Li6CuAl (P-6m2) / GGA-PBEsol / density of states within about 0.2 eV of the Fermi energy 0.383 states/eV per atom
tetragonal Hf2HF (P-4m2), at 6 GPa / GGA-PBEsol / density of states within about 0.2 eV of the Fermi energy 0.476 states/eV per atom / average electron speed at the Fermi level 3.574 10⁵ m/s
rhombohedral Ta4NbC5 (R-3m) / GGA-PBEsol / density of states within about 0.2 eV of the Fermi energy 0.354 states/eV per atom
trigonal ZnSiAs2 (P3m1) / DFT-LDA / density of states within about 0.2 eV of the Fermi energy 0.210 states/eV per atom / average electron speed at the Fermi level 4.180 10⁵ m/s
cubic Mg2Sn, shear strain of +3% between the [001] and [110] directions / optB88-vdW / density of states within about 0.2 eV of the Fermi energy 0.083 states/eV per atom / shear stress τ 0.966 GPa
trigonal SbAlNP (P3m1) / GGA-PBEsol (remark: doubtful) / density of states within about 0.2 eV of the Fermi energy 0.058 states/eV per atom
rhombohedral TaTi4C5 (R-3m) / GGA-PBEsol / density of states within about 0.2 eV of the Fermi energy 0.220 states/eV per atom
rhombohedral LiIn (R-3m) / optB88-vdW / density of states within about 0.2 eV of the Fermi energy 0.513 states/eV per atom / energy relative to the Fd-3m phase 85.50 meV atom⁻¹
D019 Fe3Sn (P63/mmc) / DFT-LDA / density of states within about 0.2 eV of the Fermi energy 0.748 states/eV per atom / spin polarisation near the Fermi level -11.23 % / highest spin magnetic moment among all atomic sites 2.201 μB [measured: ordered moment 2.2 μB (for Fe, saturation magnetisation)]
beta-NbRu / GGA-PBEsol / density of states within about 0.2 eV of the Fermi energy 1.550 states/eV per atom / average electron speed at the Fermi level 3.414 10⁵ m/s
Cr (Im-3m) / r²SCAN / density of states within about 0.2 eV of the Fermi energy 0.609 states/eV per atom / average electron speed at the Fermi level 5.676 10⁵ m/s / Hill shear modulus 143.9 GPa / Hill Young's modulus EH 369.9 GPa / elastic tensor component C11 571.9 GPa / elastic tensor component C12 144.6 GPa [measured: shear modulus 115.4 GPa, Young's modulus 279 GPa (293 K), C11 339.8 GPa (bcc, 298 K), C12 68 GPa (bcc, single crystal, 300 K, adiabatic)]
tetragonal MgPbF6 (P4/mmm) / PW91 / density of states within about 0.2 eV of the Fermi energy 0.337 states/eV per atom
MnFePtCo (P4mm), -3% uniaxial strain along [001] / GGA-PBEsol / density of states within about 0.2 eV of the Fermi energy 0.737 states/eV per atom / highest spin magnetic moment among all atomic sites 3.412 μB
trigonal HfTe2 (P-3m1), uniaxially strained by -1.5% along [1-100] / PBE+D3(BJ) / density of states within about 0.2 eV of the Fermi energy 0.305 states/eV per atom / average electron speed at the Fermi level 5.289 10⁵ m/s / strain-induced change in total energy 1.480 meV atom⁻¹ / uniaxial stress (+ tensile, − compressive) -1.088 GPa
hexagonal ZrCuP (P-62m) / PW91 (remark: doubtful) / density of states within about 0.2 eV of the Fermi energy 0.421 states/eV per atom
tetragonal NaCeO2 (I41/amd) / GGA-PBE / density of states within about 0.2 eV of the Fermi energy 0.785 states/eV per atom / spin polarisation near the Fermi level 97.54 % / highest spin magnetic moment among all atomic sites 0.933 μB [measured: ordered moment 0.57 μB (for Ce, 1.5 K, neutron powder diffraction)]
orthorhombic TaNbRu5Co (Immm), uniaxially strained by +1.5% along [100] / GGA-PBE / density of states within about 0.2 eV of the Fermi energy 1.179 states/eV per atom / strain-induced change in total energy 3.219 meV atom⁻¹ / uniaxial stress (+ tensile, − compressive) 4.647 GPa
hexagonal Ir2Ni2GeSi (P-6m2) / DFT-LDA / density of states within about 0.2 eV of the Fermi energy 0.512 states/eV per atom
tetragonal AgScTe2 (P4/mmm), at 1 GPa / optB86b-vdW / density of states within about 0.2 eV of the Fermi energy 0.420 states/eV per atom / average electron speed at the Fermi level 4.722 10⁵ m/s
orthorhombic Si2CSn (Pmm2), at 12 GPa / GGA-PBE / density of states within about 0.2 eV of the Fermi energy 0.236 states/eV per atom / average electron speed at the Fermi level 8.672 10⁵ m/s
hexagonal IrCuAl6 (P-6m2) / BLYP / density of states within about 0.2 eV of the Fermi energy 0.332 states/eV per atom
trigonal TaSi3C4 (P3m1) / GGA-PBE / density of states within about 0.2 eV of the Fermi energy 0.350 states/eV per atom
cubic VC / GGA-PBEsol / density of states within about 0.2 eV of the Fermi energy 0.546 states/eV per atom / average electron speed at the Fermi level 4.813 10⁵ m/s / Hill shear modulus 229.7 GPa / Hill Young's modulus EH 559.2 GPa / elastic tensor component C11 705.1 GPa / elastic tensor component C12 141.6 GPa [measured: shear modulus 157 GPa (298 K), Young's modulus 422 GPa]
rutile VO2 (P42/mnm) / LDA (VWN) / density of states within about 0.2 eV of the Fermi energy 0.598 states/eV per atom / spin polarisation near the Fermi level 68.86 % / highest spin magnetic moment among all atomic sites 0.860 μB